First-principles data

We ran r²SCAN on B$_{3}$Cr$_{2}$La$_{2}$ [#8] and found that its cell volume per atom is 17.7 Å³/atom. When Ag$_{2}$S$_{3}$SnZn [#4] is calculated with r2SCAN+rVV10, the net magnetization is 0.00 μB per atom. When the CsIO$_{3}$ (001) surface [#11] is calculated with r²SCAN, the surface energy is 0.09 J m-2. We ran r2SCAN+U on AgFeF5 [C2/c] and found that its E(lowest collinear) − E(spin spiral) is 0.0 meV per magnetic atom, its relative reduction in the energy cost of a spin twist due to competing magnetic couplings is 15 %, its canting angle from collinear alignment of the spin spiral's closest spins that rotate relative to each other is 0.00 degrees and its twist rate of the spin spiral is 0 ° per nm. When K$_{3}$Ni$_{4}$O$_{17}$Ta$_{3}$ [#156] is calculated with r²SCAN, the formation energy from the elements is -1.95 eV/atom. We ran HSE06 on CuFeO$_{2}$ [#33] and found that its largest site-resolved magnetic moment is 3.73 Bohr magnetons, its magnetization is 0.00 T and its energy of the lowest non-ferromagnetic order relative to the ferromagnetic state is -219 meV per magnetic atom. Experiment gives CuFeO2 (delafossite, rhombohedral, R-3m) a saturation moment per atom of 1.25 μB (powder, in a saturating field, 8 K, pulsed-field magnetization). Experiment gives CuFeO2 (R-3m) an ordered moment of 4.4 μB (for Fe, by neutron diffraction). We ran r²SCAN on S$_{2}$Y [#14] and found that its density is 3.67 g/cm^3, its decomposition energy (negative if stable) is 16 meV per atom and its atomisation energy per atom is 5.33 eV/atom. When S2Y (phase not stated) is measured, the density is 4.35 g/cm³ (x-ray). We ran r²SCAN on CuS$_{4}$YZr [#74] and found that its net magnetization is 0.00 μB per atom. When the (010) surface of SrCeBiAuO6 [Pm] is calculated with r²SCAN, the surface energy is 1.01 J m-2. We ran r²SCAN on As$_{3}$BTi$_{5}$ [#193] and found that its net magnetization is 0.00 μB per atom. When ClLaO$_{6}$S [#2] (spin polarization neglected) is calculated with r2SCAN+rVV10, the density is 3.95 g/cm^3 and the atomisation energy per atom is 4.67 eV/atom. When Cu$_{4}$Se$_{4}$V [#215] is calculated with r²SCAN, the formation energy from the elements is -0.39 eV/atom. When the RhSbSc$_{2}$ (331) surface [#225] is calculated with r²SCAN (remark: perhaps lowered by a distortion), the surface energy is 0.58 J m-2. We ran r2SCAN+U on Fe$_{6}$Ni$_{3}$O$_{15}$Te [#161] and found that its largest site-resolved magnetic moment is 3.93 Bohr magnetons and its energy of the lowest non-ferromagnetic order relative to the ferromagnetic state is -158 meV per magnetic atom. When Fe$_{4}$Ge$_{3}$ [#115] is calculated with r²SCAN, the density is 7.21 g/cm^3, the decomposition energy (negative if stable) is 69 meV per atom, the atomisation energy per atom is 4.32 eV/atom and the density of states at the Fermi level is 0.34 per eV per atom. When CuMn$_{13}$Pd$_{7}$ [#44] is calculated with r²SCAN, the net magnetization is 0.19 μB per atom.